Calculated properties

Calculations on hexagonal In3PdIr2Mg3 in P-62m with DFT-HSE06 yield a volume of 17.7 Å³ per atom.

Calculations on Pb5S2Se3 in I4/mmm with PET-MAD-S 1.6 (machine-learned potential) yield a volume of 28.4 Å³ per atom.

Calculations on trigonal VNbTa4C3 in P3m1 with MACE-MPA-0 (machine-learned potential) yield a volume of 13.4 Å³ per atom.

Measurements on In2Co (Fddd) find a volume of 18.46 Å³/atom (diffraction). With AM05, we obtain for tetragonal In2Co in P4/mmm a volume of 18.8 Å³ per atom.

Calculations on hexagonal ordered Rb0.5K0.5ScS2 in P-6m2 with DFT-PBEsol yield a volume of 22.8 Å³ per atom.

Calculations on Pb3HfTi2O9 in P4mm with r²SCAN+rVV10 (remark: doubtful: it relaxed to a cell whose proportions differ from the given one's by over 8%) yield a volume of 13.0 Å³ per atom.

With DFT-PBEsol, we obtain for orthorhombic ordered Rb2KAu2Br0.5Cl0.5 in Imm2 a volume of 31.3 Å³ per atom.

With HISS+SOC, we obtain for Mg2PbZnSe4 in I-42m a volume of 28.0 Å³ per atom.

Calculations on monoclinic ordered CaHf0.5Zr0.5P2 in P2/m with PET-MAD-S 1.6 (machine-learned potential) yield a volume of 21.1 Å³ per atom.

With SOGGA, we obtain for Mg2CuAlSe4 in I-42m (+3% biaxial strain in the (100) plane) a volume of 23.8 Å³ per atom.

With r²SCAN+D3(BJ)-ATM+SOC, we obtain for TaTi3Au2 in Amm2 a volume of 16.8 Å³ per atom.

Calculations on tetragonal MgAgCaSi2 in I-4m2 with MS-PBEl yield a volume of 20.1 Å³ per atom.

With DFT-r2SCAN, we obtain for monoclinic Al3Zn2Mg in P2/m a volume of 16.4 Å³ per atom.

Calculations on Ti2NbV3N6 in R3 with PET-OMat-S (machine-learned potential) yield a volume of 9.6 Å³ per atom.

Calculations on TaPd2Zn in P4/mmm with MACE-MPA-0 (machine-learned potential) yield a volume of 15.5 Å³ per atom.

With MACE-MPA-0 (machine-learned potential), we obtain for tetragonal ordered Mg0.5Cd0.25Zn0.25O in P-4m2 a volume of 13.3 Å³ per atom.

With DFT (LDA), we obtain for rhombohedral ordered Ge0.75Si0.25 in R3m (-1% biaxial strain in the (0001) plane) a volume of 21.6 Å³ per atom.

With PET-OMAD-S (machine-learned potential), we obtain for orthorhombic CdAgSr2 in Amm2 a volume of 32.3 Å³ per atom.

Calculations on Pt5Rh in P4/mmm with DFT-PBEsol yield a volume of 14.8 Å³ per atom.

Calculations on tetragonal AgTi2 in I4/mmm (-2% uniaxial strain along [100]) with rSCAN yield a volume of 16.9 Å³ per atom.

Calculations on monoclinic Ba2SeS2 in C2/m with DFT-PBEsol yield a volume of 29.9 Å³ per atom.

With SevenNet-0 (machine-learned potential), we obtain for orthorhombic AlVNb in Imma (remark: doubtful: it relaxed to a cell whose proportions differ from the given one's by over 8%) a volume of 15.9 Å³ per atom.

With DFT (LDA), we obtain for PtNiCoAl3 in P4mm a volume of 12.2 Å³ per atom.

With DFT-HSE06, we obtain for trigonal La3Sb2S in P-3m1 a volume of 31.4 Å³ per atom.

Calculations on RbNaIn2Si2 in P4mm with PET-OMat-S (machine-learned potential) yield a volume of 29.6 Å³ per atom.

Calculations on Ca2Cu2AsSb in P-6m2 (-2.4% biaxial strain in the (10-10) plane) with DFT-HSE06 yield a volume of 21.1 Å³ per atom.

Experimentally, unstrained Cu2GeSe3 (Cc) has a volume of 21.48 Å³/atom (293 K, diffraction). Calculations on orthorhombic copper germanium selenide (+0.5% biaxial strain in the (010) plane) with DFT-HSE06 yield a volume of 22.0 Å³ per atom.

Calculations on orthorhombic La2B3C in Imm2 with DFT-r2SCAN yield a volume of 12.9 Å³ per atom.

Calculations on trigonal PtSi4C4Sn in P3m1 (+1% biaxial strain in the (11-20) plane) with DFT-r2SCAN yield a volume of 12.9 Å³ per atom.

Calculations on tetragonal AlGa3Ca in I4mm (at 2 GPa) with DFT-r2SCAN yield a volume of 19.6 Å³ per atom.

Calculations on orthorhombic HfAg2Rb2S4 in C222 with PET-OMat-S (machine-learned potential) yield a volume of 28.6 Å³ per atom.

Calculations on tetragonal AgGdO in P4/nmm with HISS yield a volume of 19.4 Å³ per atom.